First-principles data

When defect chalcopyrite Ga₂HgSe₄ (I4̄, No. 82) is calculated with r2SCAN+D3, the unit cell dimension a is 5.761 angstrom and the unit-cell parameter c is 10.778 angstrom. Measurements on it find a = 5.7 Å. When VYbO₄ (I4₁/amd, No. 141) is calculated with r2SCAN+D4, the average volume per atom is 12.8 Å³/atom. When it is measured, the volume is 12.87 Å³/atom (diffraction). We ran an optimally tuned hybrid on W₂BiErO₉ (Pnma, No. 62) (with r2SCAN cell and atomic positions) (remark: 4f levels left out) and found that its calculated smallest direct band-gap energy Eg,dir is 4.90 eV. When bismuthinite (Bi2S3) (Pnma) (on the r2SCAN+rVV10 structure) is calculated with PBE0, the calculated smallest direct band-gap energy Eg,dir is 2.61 eV. When Bi2S3 (Pnma) is measured, the smallest direct gap is 1.7 eV (electrodeposited film). When PbFe12O19 (P63/mmc) is calculated with GGA-PBE, the E_f is -1.24 eV atom⁻¹. When cubic MnKF₃ is calculated with optB88-vdW, the elastic tensor component C33 is 120 GPa, the elastic tensor component C44 is 24.6 GPa and the elastic tensor component C66 is 24.6 GPa. As measured, MnKF3 (Pm-3m) has a C44 of 27.27 GPa (perovskite, 293 K, sound velocity). We ran r²SCAN on barite-type PbSO₄ and found that its unit cell dimension a is 8.454 angstrom, its length of lattice vector b is 5.413 angstrom and its unit-cell parameter c is 6.979 angstrom. In experiments on it, a = 8.48 Å (synchrotron powder XRD, on the paper's own axes). When rock-salt CaSe (Fm-3m) is calculated with r²SCAN, the bulk modulus B is 52 GPa. In experiments on it, the bulk modulus is 51 GPa. When β-Ga₂Se₃ (Cc, No. 9) (with r2SCAN cell and atomic positions) is calculated with LC-ωPBE, the calculated band gap is 6.71 eV. Measurements on it find a band gap of 1.96 eV (β, 300 K, indirect, electroabsorption). We ran PBE0 on ordoñezite (ZnSb₂O₆) (with r2SCAN cell and atomic positions) and found that its calculated smallest direct band-gap energy Eg,dir is 3.49 eV. In experiments on it, the band gap is 3.35 eV (powder, UV-vis diffuse reflectance). When rock-salt LiCl (Fm-3m) (on the r2SCAN structure) is calculated with QSGW with the vertex, the calculated smallest direct band-gap energy Eg,dir is 9.67 eV. In experiments on it, the band gap is 9.4 eV (rock salt, mostly low-temperature values). When InI (Cmcm, No. 63) is calculated with PET-OMat (a learned potential that was trained on PBE), at its own relaxed structure and not DFT's, the E_f is -0.49 eV atom⁻¹. When it is measured, the formation enthalpy is -116.3 kJ/mol (298 K).